DFT results

Q: What does HSE06 give for HgCl (C2/c, no. 15)?
A: The calculated VBM–CBM gap is 3.0 eV.
Experiment gives HgCl (I4/mmm) a band gap of 3.5 eV.

Q: What does r2SCAN+rVV10 give for HfZr2Se4S2 (P3m1)?
A: The cell volume per atom is 25 Å³ per atom.

Q: What does r2SCAN give for LiYSiO4 (P21/c)?
A: The D_calc is 3.76 g cm⁻³, the signed distance to the hull of all other phases (positive above) is -8 meV atom⁻¹ and the E_coh is 6.37 eV per atom.

Task: estimate the r2SCAN+rVV10 result for Rb4Cu4Br8Cl3 (P4/mmm, no. 123) (spin-restricted).
Answer: cell volume per atom 27 Å³ per atom

Task: estimate the r2SCAN result for Yb3SnN (Pm-3m, no. 221).
Answer: D_calc 9.93 g cm⁻³, signed distance to the hull of all other phases (positive above) -89 meV atom⁻¹, E_coh 4.03 eV per atom and Fermi-level density of states 2.63 per eV per atom

Q: What does r2SCAN+U+rVV10 give for KTiCl3 (Pnma)?
A: The D_calc is 2.60 g cm⁻³ and the signed distance to the hull of all other phases (positive above) is -15 meV atom⁻¹.

Task: estimate the r2SCAN result for Zn (P-3m1, no. 164).
Answer: cell volume per atom 15 Å³ per atom
As measured, Zn (P63/mmc) has a volume of 15.21 Å³/atom (diffraction).

Q: What does r2SCAN+rVV10 give for SrSiN2 (Fd-3m, no. 227)?
A: The D_calc is 4.12 g cm⁻³, the signed distance to the hull of all other phases (positive above) is 394 meV atom⁻¹ and the E_coh is 5.15 eV per atom.

Task: estimate the HSE06 result for BaWO4 (P4/nbm, no. 125).
Answer: cell volume per atom 17 Å³ per atom

Q: What does PBE give for EuMgSi (Pnma, no. 62)?
A: The cell volume per atom is 24 Å³ per atom.

Q: What does r2SCAN+rVV10 give for Li3BaCuSe3 (Cmme, no. 67)?
A: The D_calc is 4.71 g cm⁻³, the signed distance to the hull of all other phases (positive above) is 31 meV atom⁻¹ and the E_coh is 3.82 eV per atom.

Q: What does PBE give for SrSi6N8 (Imm2, no. 44)?
A: The total magnetic moment per atom is 0.0 Bohr magnetons per atom.